Computed values

## ilmenite cadmium metastannate (0001) surface, 15.0 Å film
PBEsol results
E_vac − E_CBM: 5.0 eV

## Sn4S5Se3 (P3m1), neutral Sn-on-Se antisite (site 3 of 3), 36-atom cell
PBE+D3(BJ) results
calculated highest occupied to lowest unoccupied eigenvalue gap: 0.000 eV

## ScBN2 (C2/m), (001) surface, 4.9 Å film
PBE results
D(E) averaged from about 0.2 eV below to about 0.2 eV above EF: 0.151 states/eV per atom

## TiWNi₄ intermetallic (C2/m), (100) surface plane, 7.8 Å film
PBE results
work function: 4.8 eV

## Ga₃AsBi₂ (010) surface (Imm2), 19.4 Å film
PBE results
D(E) averaged from about 0.2 eV below to about 0.2 eV above EF: 0.043 states/eV per atom

## CoNi₃Pd₄ intermetallic (R3̄m)
SevenNet-0 (machine-learned potential) results
B0: 160 GPa

## dipotassium oxide (0001) surface (P3̄), 18.1 Å film
PBE+D3(BJ) results
remark: doubtful: it includes the strain energy of another functional's geometry
γ_surf: 0.4 J m⁻²

## Ca8BiSb3O2 (Amm2)
PBE results
volume: 26 Å^3/atom

## titanium tungsten oxide TiWO₄ (I4̄m2), (100) surface plane, 5.8 Å film
r2SCAN+SOC results
D(E) averaged from about 0.2 eV below to about 0.2 eV above EF: 0.454 states/eV per atom

## In5GaAl4P10 (Pm)
PBE+D3(BJ) results
remark: doubtful
electron effective mass: 0.39 m_0

## Sr₂SeS (P4/nmm), V_S[0] (site 1 of 2), 32-atom cell
PBE results
calculated largest spacing between adjacent energy levels near the Fermi level: 1.275 eV
calculated highest occupied to lowest unoccupied eigenvalue gap: 0.000 eV

## gallium aluminum arsenide Ga₃Al₂As₅ (Imm2), (100) surface plane, 8.1 Å film
PET-MAD-S 1.6 (machine-learned potential) results
γ_surf: 0.7 J m⁻²

## PtNiGeSi (P4mm)
PBE results
D(E) averaged from about 0.2 eV below to about 0.2 eV above EF: 0.282 states/eV per atom
average electron speed at the Fermi level: 5.910 10⁵ m/s

## gold
LDA results
cell length a: 4.054 Å
D_calc: 19.64 g/cm^3
mean nearest-neighbour distance: 2.867 Å
minimum interatomic distance: 2.867 Å
experiment: a = 4.08 Å (fcc), density 19.32 g/cm³ (cast)

## In₂GaAsSb₂ (P3m1)
PET-MAD-S 1.6 (machine-learned potential) results
elastic modulus C44: 22.06 GPa
Voigt-Reuss-Hill Poisson ratio ν_VRH: 0.278
Vickers hardness (empirical model): 3.775 GPa
longitudinal wave speed cL in a polycrystal: 3.820 km s⁻¹
transverse acoustic velocity vT in polycrystalline form: 2.119 km s⁻¹
Debye temperature from elastic constants: 224.4 K

## WVS4 (Pmmn), sheet, 1 layer
optB88-vdW results
ΔHf: -1.0 eV atom⁻¹

## aluminum zirconium carbide Al₄Zr₂C₅ (R3̄m), V_C[0] (next to 5 Al), 33-atom cell
PBEsol results
average outward movement of the atoms coordinating the defect site: 0.095 Å
maximum host-atom displacement Δr_max: 0.483 Å

## cryolite-type Na₃ScCl₆ (010) surface, 3.6 Å film
r2SCAN results
calculated Eg: 2.7 eV

## scandium gallium oxide ScGa₃O₆ (Cm), V_O[0] (next to 3 Ga), 30-atom cell, from the pure elements
r2SCAN results
remark: doubtful: it includes the strain energy of another functional's geometry
defect formation enthalpy ΔHf: 4.5 eV

## WMo₂S₃Se₃, ultrathin sheet
HSE06 results
remark: doubtful
ionization potential (IP): 6.0 eV

## Ti₄CN₃ (R3̄m), O_N (site 2 of 2), 8.33% O
WC results
D(E) averaged from about 0.4 eV below to about 0.4 eV above EF: 0.372 states/eV per atom

## Sr3CrN3 (P63/m)
MACE-MPA-0 (machine-learned potential) results
ΔHf: -0.9 eV atom⁻¹

## scandium indium nitride Sc₅InN₆ (C2/m)
PBE results
hole effective mass (harmonic mean over directions): 0.477 m_0

## AgLiCl2 (R-3m), (10-10) surface, 7.5 Å film
r2SCAN results
ionization potential (IP): 6.6 eV